DFT results

* beta-GaS (space group P63/mmc): r²SCAN mean atomic volume 22.6 Å3/atom; vs measured: volume 21.57 Å³/atom (diffraction)
* LiMg2Ga2AlTe5 (space group Cmcm): r2SCAN+rVV10 mean atomic volume 30.7 Å3/atom
* praseodymium hafnium antimonide (Pr3HfSb5) (space group P6_3/mcm), spin polarisation off: r²SCAN mean atomic volume 28.1 Å3/atom
* hexagonal perovskite RbMgH3: r²SCAN mean atomic volume 14.3 Å3/atom
* Rb4Sr3Bi(CO3)4SF3 (space group Pmm2): rev-vdW-DF2 mean atomic volume 17.4 Å3/atom
* La4Ag3AuTe8 (space group P1): r²SCAN mean atomic volume 30.3 Å3/atom
* ordered Sn0.5Ge0.5O2 (space group Cmmm): r2SCAN+rVV10 mean atomic volume 10.6 Å3/atom
* Nd3GeS2 (space group Immm): r²SCAN mean atomic volume 25.5 Å3/atom
* Ag2GeTe3 (space group Cc): r2SCAN+rVV10 mean atomic volume 30.5 Å3/atom
* beryllium aluminum carbide (BeAl2C2) (space group R3m): r²SCAN mean atomic volume 10.1 Å3/atom
* Ga (space group R-3m): r²SCAN mean atomic volume 18.5 Å3/atom; vs measured: Ga (Cmcm): volume 18.68 Å³/atom (257 K, diffraction)
* Ni2P2O7 (space group Fdd2): r2SCAN+U mean atomic volume 10.7 Å3/atom; vs measured: Ni2P2O7 (P21/c): volume 10.71 Å³/atom (diffraction)